| Compound | Symmetry | Functional | Result | expt. |
|---|---|---|---|---|
| TiZrSi | I4/mmm | PBEsol | Poisson's ratio νH in the Hill approximation 0.288 | - |
| Au2MoTa | Cmmm | PBEsol | Poisson's ratio νH in the Hill approximation 0.345; longitudinal wave velocity of the polycrystalline aggregate 4.431 km s⁻¹; S-wave velocity of the polycrystalline material 2.156 km s⁻¹; Debye temperature (elastic) 284.1 K | - |
| ZnY2Sb | Amm2 | PBEsol | Poisson's ratio νH in the Hill approximation 0.250; longitudinal wave velocity of the polycrystalline aggregate 4.624 km s⁻¹; S-wave velocity of the polycrystalline material 2.669 km s⁻¹; Debye temperature (elastic) 303.7 K | - |
| FeMn2Ru6Nb3 | Immm | PBEsol | Poisson's ratio νH in the Hill approximation 0.320; longitudinal wave velocity of the polycrystalline aggregate 6.069 km s⁻¹; S-wave velocity of the polycrystalline material 3.125 km s⁻¹; Debye temperature (elastic) 429.6 K | - |
| La2ZnCd | Pmm2 | PBEsol | Poisson's ratio νH in the Hill approximation 0.256; longitudinal wave velocity of the polycrystalline aggregate 2.967 km s⁻¹; S-wave velocity of the polycrystalline material 1.700 km s⁻¹; Debye temperature (elastic) 189.8 K | - |
| LaGaF6 | Fm-3m | PBEsol | Poisson's ratio νH in the Hill approximation 0.340 | - |
| IrCaLiH6 | F-43m | PBEsol | Poisson's ratio νH in the Hill approximation 0.251; longitudinal wave velocity of the polycrystalline aggregate 4.279 km s⁻¹; S-wave velocity of the polycrystalline material 2.467 km s⁻¹; Debye temperature (elastic) 388.5 K | - |
| InCoIrSc | F-43m | HSE06 | Poisson's ratio νH in the Hill approximation 0.266; longitudinal wave velocity of the polycrystalline aggregate 5.207 km s⁻¹; S-wave velocity of the polycrystalline material 2.939 km s⁻¹; Debye temperature (elastic) 389.1 K | - |
| In3Ca | Pm-3m | HSE06 | Poisson's ratio νH in the Hill approximation 0.265; longitudinal wave velocity of the polycrystalline aggregate 3.334 km s⁻¹; S-wave velocity of the polycrystalline material 1.885 km s⁻¹; Debye temperature (elastic) 210.2 K | - |
| SnRhHfLi | F-43m | PBEsol | Poisson's ratio νH in the Hill approximation 0.277; longitudinal wave velocity of the polycrystalline aggregate 4.817 km s⁻¹; S-wave velocity of the polycrystalline material 2.677 km s⁻¹; Debye temperature (elastic) 351.4 K | - |
| W6MoSn | Pm-3 | PBEsol | Poisson's ratio νH in the Hill approximation 0.334; longitudinal wave velocity of the polycrystalline aggregate 4.983 km s⁻¹; S-wave velocity of the polycrystalline material 2.490 km s⁻¹; Debye temperature (elastic) 328.4 K | - |
| FrCsAgAlCl6 | F-43m | PBEsol | Poisson's ratio νH in the Hill approximation 0.343; longitudinal wave velocity of the polycrystalline aggregate 3.303 km s⁻¹; S-wave velocity of the polycrystalline material 1.615 km s⁻¹; Debye temperature (elastic) 182.4 K | - |
| rocksalt BaO | - | r2SCAN | Poisson's ratio νH in the Hill approximation 0.289; longitudinal wave velocity of the polycrystalline aggregate 4.585 km s⁻¹; S-wave velocity of the polycrystalline material 2.498 km s⁻¹; Debye temperature (elastic) 299.3 K | Poisson's ratio 0.282 (rock salt, 280 K, adiabatic, Hill average of single-crystal constants, ultrasonic pulse), longitudinal speed of sound 4.523 km/s (rock salt, 298 K, adiabatic, Hill average of single-crystal constants, ultrasonic pulse), transverse speed of sound 2.43 km/s (rock salt, 298 K, adiabatic, Hill average of single-crystal constants, ultrasonic pulse), Debye temperature 291 K (NaCl structure, from elastic constants, from measured elastic constants) |
| Zr8CN | Fm-3m | PBEsol | Poisson's ratio νH in the Hill approximation 0.282; longitudinal wave velocity of the polycrystalline aggregate 5.923 km s⁻¹; S-wave velocity of the polycrystalline material 3.264 km s⁻¹; Debye temperature (elastic) 407.7 K | - |
| A15 AuV3 | - | PBEsol | Poisson's ratio νH in the Hill approximation 0.340; longitudinal wave velocity of the polycrystalline aggregate 5.477 km s⁻¹; S-wave velocity of the polycrystalline material 2.699 km s⁻¹; Debye temperature (elastic) 375.3 K | - |
| AlSr3O | Pm-3m | r2SCAN | Poisson's ratio νH in the Hill approximation 0.301; longitudinal wave velocity of the polycrystalline aggregate 4.365 km s⁻¹; S-wave velocity of the polycrystalline material 2.329 km s⁻¹; Debye temperature (elastic) 256.0 K | - |
| AgIrPt2 | Pmmm | PBEsol | Poisson's ratio νH in the Hill approximation 0.348; longitudinal wave velocity of the polycrystalline aggregate 4.378 km s⁻¹; S-wave velocity of the polycrystalline material 2.116 km s⁻¹; Debye temperature (elastic) 286.5 K | - |
| RuPdCuGa | Pmmm | PBEsol | Poisson's ratio νH in the Hill approximation 0.336; longitudinal wave velocity of the polycrystalline aggregate 5.385 km s⁻¹; S-wave velocity of the polycrystalline material 2.677 km s⁻¹; Debye temperature (elastic) 378.7 K | - |
| PbSrF6 | Fm-3m | PBEsol | Poisson's ratio νH in the Hill approximation 0.335 | - |
| MoBiSr4H4 | Cmmm | HSE06 | Poisson's ratio νH in the Hill approximation 0.294; longitudinal wave velocity of the polycrystalline aggregate 3.363 km s⁻¹; S-wave velocity of the polycrystalline material 1.817 km s⁻¹; Debye temperature (elastic) 210.6 K | - |
| Zr3ScN | Pm-3m | r2SCAN | Poisson's ratio νH in the Hill approximation 0.284; longitudinal wave velocity of the polycrystalline aggregate 6.081 km s⁻¹; S-wave velocity of the polycrystalline material 3.341 km s⁻¹; Debye temperature (elastic) 415.0 K | - |
| ZrIr2In | Pmmm | PBEsol | Poisson's ratio νH in the Hill approximation 0.324; longitudinal wave velocity of the polycrystalline aggregate 4.674 km s⁻¹; S-wave velocity of the polycrystalline material 2.384 km s⁻¹; Debye temperature (elastic) 309.7 K | - |
| Cu3Ru | Pmmm | PBEsol | Poisson's ratio νH in the Hill approximation 0.355; longitudinal wave velocity of the polycrystalline aggregate 5.324 km s⁻¹; S-wave velocity of the polycrystalline material 2.523 km s⁻¹; Debye temperature (elastic) 369.4 K | - |
| NaCl-type NaBr | - | PBEsol | Poisson's ratio νH in the Hill approximation 0.263; longitudinal wave velocity of the polycrystalline aggregate 3.402 km s⁻¹; S-wave velocity of the polycrystalline material 1.929 km s⁻¹; Debye temperature (elastic) 215.4 K | Poisson's ratio 0.26, longitudinal speed of sound 3.355 km/s (rock salt, 295 K, Hill average of single-crystal elastic constants, ultrasonic pulse), transverse speed of sound 1.89 km/s (at 298 K), Debye temperature 225 K (rocksalt, calorimetric, low-temperature limit) |
| La3CoSn | Pm-3m | PBEsol | Poisson's ratio νH in the Hill approximation 0.288; longitudinal wave velocity of the polycrystalline aggregate 3.604 km s⁻¹; S-wave velocity of the polycrystalline material 1.968 km s⁻¹; Debye temperature (elastic) 214.5 K | - |
| SrGeBr6 | Fm-3m | HISS | Poisson's ratio νH in the Hill approximation 0.362 | - |
| NbAlBa2O6 | Fm-3m | PBEsol | Poisson's ratio νH in the Hill approximation 0.250; longitudinal wave velocity of the polycrystalline aggregate 6.923 km s⁻¹; S-wave velocity of the polycrystalline material 3.997 km s⁻¹; Debye temperature (elastic) 569.5 K | - |
| CuIrWV | Pmmm | PBEsol | Poisson's ratio νH in the Hill approximation 0.316; longitudinal wave velocity of the polycrystalline aggregate 5.322 km s⁻¹; S-wave velocity of the polycrystalline material 2.760 km s⁻¹; Debye temperature (elastic) 387.1 K | - |
| TiNbRu2 | Fm-3m | LDA | Poisson's ratio νH in the Hill approximation 0.371; longitudinal wave velocity of the polycrystalline aggregate 6.027 km s⁻¹; S-wave velocity of the polycrystalline material 2.728 km s⁻¹; Debye temperature (elastic) 375.2 K | - |
| Zn2CuAg | Pmm2 | PBEsol | Poisson's ratio νH in the Hill approximation 0.386; longitudinal wave velocity of the polycrystalline aggregate 4.258 km s⁻¹; S-wave velocity of the polycrystalline material 1.834 km s⁻¹; Debye temperature (elastic) 257.0 K | - |
| AlPdZrLi | F-43m | PBEsol | Poisson's ratio νH in the Hill approximation 0.259; longitudinal wave velocity of the polycrystalline aggregate 5.932 km s⁻¹; S-wave velocity of the polycrystalline material 3.382 km s⁻¹; Debye temperature (elastic) 447.7 K | - |
| LuSr2AsO6 | Fm-3m | MACE-MPA-0 (machine-learned potential) | Poisson's ratio νH in the Hill approximation 0.252; longitudinal wave velocity of the polycrystalline aggregate 6.247 km s⁻¹; S-wave velocity of the polycrystalline material 3.598 km s⁻¹; Debye temperature (elastic) 507.2 K | - |